PBEsol0 predicts that LiH3N3C3S3Cl in R3m, No. 160 has a calculated Eg of 3.39 eV.
WC predicts that Y3GaO6 in Cmc21 has a calculated Eg of 3.73 eV. Experimentally, it has a band gap of 5.49 eV (powder, UV-visible absorption).
SOGGA11 gives Ta11Mo in Immm, No. 71 a calculated Eg of 0.00 eV.
MS2 predicts that Ti5TaSb2 in P-4m2 (+1% uniaxial strain along [001]) has a calculated Eg of 0.00 eV.
HSE predicts that UNi4In in F-43m, No. 216 (under uniaxial strain of +1.5% in the [110] direction) has a calculated Eg of 0.00 eV.
r²SCAN predicts that Zn2Pb2SSe2Te in Amm2 has a calculated Eg of 0.69 eV.
HSE06+D3 gives CB4Cl6O in R3m, No. 160 (sheared by +1.5% between the [0001] and [11-20] axes) a calculated Eg of 5.40 eV.
r2SCAN+rVV10 gives AgCuSe6 in C2/m, No. 12 a calculated Eg of 0.00 eV.
HSE predicts that Ta3Pd2 in I4/mmm (+3% biaxial strain in the (100) plane) has a calculated Eg of 0.00 eV.
GW (G0W0 from PBE) gives InTe2 in P-3m1, No. 164 a calculated Eg of 0.00 eV.
DSH predicts that O3-NaScO2 in R-3m, No. 166 has a calculated Eg of 7.62 eV.
HSE gives ErCoC in P42/mmc, No. 131 (under uniaxial strain of +1.6% in the [100] direction) a calculated Eg of 0.00 eV.